Calculated properties

compound & space group & functional & result & measured \\
\hline
GaMo₄S₈ & #216 & HSE06 & formation enthalpy -0.89 eV per atom & - \\
VMoO5 & P4/n & optB88-vdW & μ_spin(V) 0.51 μB & ordered moment = 0.41 μB (for V, 2 K, neutron powder diffraction) \\